DFT results

formula & symmetry & system & theory & cell volume per atom [A^3/atom] & expt. \\
\hline
6H-zinc selenide & P6$_{3}$mc, hexagonal & +3% strain applied along the [1$\bar{1}$00] axis & PET-MAD-S 1.6 (machine-learned potential) & 23.1 & unstrained ZnSe (F-43m): volume 22.55 Å³/atom (diffraction) \\
GeSi$_{5}$ & C2/m, monoclinic & +1% strain applied along the [010] axis & PET-OMAD-S (machine-learned potential) & 20.5 & - \\
antimony pentoxide & P2$_{1}$/c, monoclinic & +1.6% isotropic strain within the (100) plane & DFT-r2SCAN & 11.7 & unstrained Sb2O5 (C2/c): volume 11.37 Å³/atom (diffraction) \\
Cd$_{3}$S$_{2}$Se & Cm, monoclinic & -0.75% isotropic strain within the (100) plane & DFT-PBEsol & 25.8 & - \\
Ga$_{2}$ScIn$_{3}$N$_{6}$ & C2, monoclinic & - & DFT-r2SCAN & 11.5 & - \\
spinel MgLu$_{2}$Se$_{4}$ & - & - & DFT-PBE & 27.4 & - \\
NaSmCo6Sn4 & Imm2 & - & DFT-PBE & 17.8 & - \\
tungsten dinitride & P6$_{3}$/mmc, hexagonal & - & PET-OMat-S (machine-learned potential) & 9.7 & WN2 (R-3m): volume 13.18 Å³/atom (diffraction) \\
orthorhombic Pb4SSeTe2 & Pmm2 & -0.8% (001) biaxial strain & DFT-PBE & 31.7 & - \\
aluminum & - & -1% strain applied along the [111] axis & PET-OMAD-S (machine-learned potential) & 16.1 & unstrained Al (Fm-3m): volume 16.60 Å³/atom (diffraction) \\
Ba$_{2}$SrHfTi$_{2}$O$_{9}$ & Cmmm, orthorhombic & +1% isotropic strain within the (001) plane & DFT-r2SCAN & 13.3 & - \\
V$_{6}$PdSi & Pm$\bar{3}$, cubic & - & MACE-MPA-0 (machine-learned potential) & 13.2 & - \\
cristobalite-type boron arsenate & I$\bar{4}$, tetragonal & - & DFT-PBEsol & 11.6 & volume 11.26 Å³/atom (diffraction) \\
rock-salt GeS & Fm-3m & - & rev-vdW-DF2 & 19.8 & GeS (Pnma): volume 20.48 Å³/atom (diffraction) \\
RuFeGa2 & P4/mmm & at 6 GPa & DFT-PBE & 12.8 & - \\
mercury indium selenide & Aem2, orthorhombic & - & DFT-PBEsol & 28.2 & HgIn2Se4 (I-4): volume 28.00 Å³/atom (diffraction) \\
rock-salt GaAs & Fm-3m & - & DFT (LDA) & 18.3 & GaAs (F-43m): volume 22.59 Å³/atom (diffraction) \\
Pb3SeTe2 & P-3m1 & - & optB88-vdW & 33.9 & - \\
cubic ZrO2 & Fm-3m & at 2.5 GPa & DFT-PBE & 11.1 & ZrO2 (Fm-3m) at ambient pressure: volume 10.99 Å³/atom (diffraction) \\
ZrPdSn & F-43m & +1.5% biaxial strain in the (111) plane & DFT-PBEsol & 21.3 & unstrained ZrPdSn (F-43m): volume 21.05 Å³/atom (diffraction) \\
GeHfO4 & P-3m1 & P3m1 order with 38% unlike pairs & r2SCAN+rVV10 & 24.9 & GeHfO4 (I41/a): volume 10.34 Å³/atom (diffraction) \\
Sr2TiRuO6 & I4/m & +0.5% biaxial strain in the (001) plane & DFT-PBE & 12.4 & - \\
vanadium aluminum carbide MAX phase & P6$_{3}$/mmc, hexagonal & +1.2% strain applied along the [11$\bar{2}$0] axis & DFT-PBEsol & 11.8 & - \\
VTiCN & R3m & -2% uniaxial strain along [1-100] & GFN1-xTB (tight binding) & 8.7 & - \\